First-principles data

PdSBr in C2/m by vdW-DF-cx -> volume 21.8 Å³ per atom
RhNiV2 in Cmcm by r2SCAN -> volume 12.6 Å³ per atom
Cd5MgSeTe5 in P3m1 by r2SCAN -> volume 33.8 Å³ per atom
PbMoF6 in R-3m by LDA -> volume 13.0 Å³ per atom
PdNb5 in Cmmm by SevenNet-0 (machine-learned potential) -> volume 17.8 Å³ per atom
Ru8Ti in I4/mmm by GFN1-xTB (tight binding) -> volume 14.3 Å³ per atom
TiMn2ZnO6 in R3 by HSE06 -> volume 10.3 Å³ per atom
Pt3Ti2S3Se7 in P3m1 by rev-vdW-DF2 -> volume 20.7 Å³ per atom
HfNiGa in P-62m by PBEsol -> volume 15.0 Å³ per atom
O in P42/mnm, under 4.5 GPa pressure by PBEsol+D3 -> volume 12.8 Å³ per atom
Sn6Cu3Ag2Pd in P3m1 by r2SCAN -> volume 20.3 Å³ per atom
B2 PdCu in Pm-3m by r2SCAN -> volume 13.2 Å³ per atom [lab value: volume 13.34 Å³/atom (diffraction)]